Benchmark for C4H4N6 (Fdd2)

Volume: expt.: 10.66 Å³/atom (173 K, diffraction) | calculated: r²SCAN+rVV10 10.18 Å³/atom